Simulation summary

Calculations on YPt5As (space group P4/mmm) with r2SCAN yield a mean atomic volume of 17.0 Å^3/atom.
With r2SCAN, we obtain for GeIrO4 (space group Cmmm) a mean atomic volume of 10.1 Å^3/atom.
With PBEsol, we obtain for Ca5Ni2Sb (space group I4/mcm) a mean atomic volume of 26.1 Å^3/atom.
With r2SCAN, we obtain for SrSc4Pd5 (space group P4/mmm) a mean atomic volume of 19.2 Å^3/atom.
With r2SCAN+rVV10, we obtain for Ca2AgO2Br2 (space group I4/mmm) a mean atomic volume of 19.1 Å^3/atom.
Calculations on aluminum orthoborate (AlBO3) (space group Cc) with r2SCAN yield a mean atomic volume of 11.4 Å^3/atom. As measured, AlBO3 (R-3c) has a volume of 7.91 Å³/atom (diffraction).
Calculations on LiLa8Hf15Ir16 (space group P-4m2) with PBEsol yield a mean atomic volume of 21.7 Å^3/atom.
With r2SCAN, we obtain for PbSb2O6-type SrSb2O6 (space group P-31m) a mean atomic volume of 14.6 Å^3/atom. Experimentally, it has a volume of 14.35 Å³/atom (294 K, diffraction).
With optB86b-vdW, we obtain for Zr3Te2 (space group I4/mmm) a mean atomic volume of 25.1 Å^3/atom.
With r2SCAN, we obtain for CuRuO4 (space group I41md) a mean atomic volume of 10.1 Å^3/atom.
With r2SCAN, we obtain for Tc2P3 (space group C2/m) a mean atomic volume of 14.3 Å^3/atom.
Calculations on Zn8Ti7VN16 (space group P1) with r2SCANh yield a mean atomic volume of 11.9 Å^3/atom.
With PBEsol, we obtain for Hf6GaSb2 (space group P-62m) a mean atomic volume of 20.6 Å^3/atom.
With r2SCAN+rVV10, we obtain for La6GaSi2 (space group P-62m) a mean atomic volume of 28.8 Å^3/atom.
Calculations on MnTi3V8O28 (space group R-3) with r2SCAN yield a mean atomic volume of 15.4 Å^3/atom.
Calculations on CdZn2O3 (space group Cmc21) with r2SCAN yield a mean atomic volume of 13.1 Å^3/atom.
With HSEsol, we obtain for CdZn2Te3 (space group Cc) a mean atomic volume of 29.8 Å^3/atom.
Calculations on zircon-type LuCrO4 with HSE06 yield a mean atomic volume of 12.7 Å^3/atom. Experimentally, it has a volume of 12.71 Å³/atom (diffraction).
With r2SCAN, we obtain for MgCdZn2O4 (space group I-42m) a mean atomic volume of 12.8 Å^3/atom.
With r2SCAN, we obtain for Ta13Cr3 (space group Amm2) a mean atomic volume of 17.2 Å^3/atom.
Calculations on Ni3Ir (space group Pnma) with r2SCAN yield a mean atomic volume of 11.7 Å^3/atom.
With r2SCAN, we obtain for Tc5Co (space group Cmmm) a mean atomic volume of 13.6 Å^3/atom.
Calculations on RuIn31Sb32 (space group P-43m) with r2SCAN+rVV10 yield a mean atomic volume of 34.4 Å^3/atom.
With r2SCAN+rVV10, we obtain for TiP2Se6 (space group R3) a mean atomic volume of 25.7 Å^3/atom.